Calculations on the (100) facet of body-centered tetragonal gallium (film thickness 11.2 Å) with GGA-PBEsol yield a calculated E_gap of 0.00 eV. In experiments on bulk Ga (Cmce), the band gap is 0 eV (a metal, no gap). With TM, we obtain for the (001) facet of Fe₄Pt₃Pd₂ [C2/m, monoclinic] (film thickness 7.7 Å) a calculated E_gap of 0.00 eV. Calculations on the (100) facet of zinc telluride [P4₂/mnm, tetragonal] (film thickness 14.8 Å) with HSE06 yield a calculated E_gap of 2.49 eV. When bulk ZnTe (F-43m) is measured, the band gap is 2.26 eV (bulk). Calculations on YLuLa6O2 [Pmma] with HSE06 yield a calculated E_gap of 0.00 eV.